Calculated properties

Crystal	Space group	System	measured	Functional	Remark	Result
Y2Sc3AlN6	Pm	neutral Y-on-Sc antisite (site 1 of 3), 24-atom cell	-	r²SCAN+SOC	-	calculated width of the largest electronic gap close to E_F 0.524 eV; calculated gap between the highest occupied and lowest unoccupied levels 0.524 eV
LaSi2TaO8	I-4	Cl on the O site (site 2 of 2), 1 in 32	-	Hartree-Fock	doubtful	calculated width of the largest electronic gap close to E_F 9.553 eV
Cd3SnSe4	I-42m	Ga substituting for Sn, 1 in 4	-	r2SCAN	-	calculated width of the largest electronic gap close to E_F 0.248 eV; calculated gap between the highest occupied and lowest unoccupied levels 0.000 eV
AgAlSnSe4	I-4	Cl on the Se site, 1 in 20	undoped AgAlSnSe4 (tetragonal): band gap = 1.85 eV	HSE06	-	calculated width of the largest electronic gap close to E_F 0.885 eV; calculated gap between the highest occupied and lowest unoccupied levels 0.885 eV; net spin magnetisation per cell 1 μ_B; highest spin magnetic moment among all atomic sites 0.215 μ_B
Cs2KInBr4	P2/m	neutral K self-interstitial, 32-atom cell	-	HSE06	doubtful: a hybrid seldom loses a moment, so this one has probably kept a false state from its start	calculated width of the largest electronic gap close to E_F 2.828 eV; calculated gap between the highest occupied and lowest unoccupied levels 0.000 eV; net spin magnetisation per cell 0.000 μ_B; highest spin magnetic moment among all atomic sites 0.000 μ_B
MgCdSe2	Cm	Te on the Se site (site 5 of 6), 1 in 18	-	HSE06	-	calculated width of the largest electronic gap close to E_F 2.396 eV; calculated gap between the highest occupied and lowest unoccupied levels 2.396 eV
NaAlPb2O6	R3	neutral Na-on-Al antisite, 40-atom cell	-	DD-r²SCANH	doubtful	calculated width of the largest electronic gap close to E_F 1.925 eV
BeZn4S5	R3m	Ga on the Zn site (site 1 of 4), 1 in 12	-	HISS	-	calculated width of the largest electronic gap close to E_F 2.695 eV; calculated gap between the highest occupied and lowest unoccupied levels 0.676 eV; net spin magnetisation per cell 1 μ_B; highest spin magnetic moment among all atomic sites 0.271 μ_B
LiLa2AuO2Se2	P-4m2	-	-	PBE0-1/3	-	calculated width of the largest electronic gap close to E_F 3.436 eV; calculated gap between the highest occupied and lowest unoccupied levels 3.436 eV
LiNbO3-type MgTiO3	R3c	Ir on the Ti site, 25% Ir	undoped MgTiO3 (geikielite, R-3): band gap = 3.7 eV	GW (G0W0@r²SCAN)	doubtful	calculated width of the largest electronic gap close to E_F 1.877 eV
CaMg2N2	P-3m1	Ge substituting for N, 1 in 18	undoped CaMg2N2 (trigonal P-3m1): band gap = 3.2 eV (powder, 300 K, diffuse reflectance)	HSE06	-	calculated width of the largest electronic gap close to E_F 1.579 eV; calculated gap between the highest occupied and lowest unoccupied levels 0.000 eV; net spin magnetisation per cell 1 μ_B; highest spin magnetic moment among all atomic sites 0.292 μ_B
In4Al3N7	I-4m2	Ti on the In site (site 1 of 2), 25% Ti	-	PBEsol	-	calculated width of the largest electronic gap close to E_F 1.199 eV; calculated gap between the highest occupied and lowest unoccupied levels 0.000 eV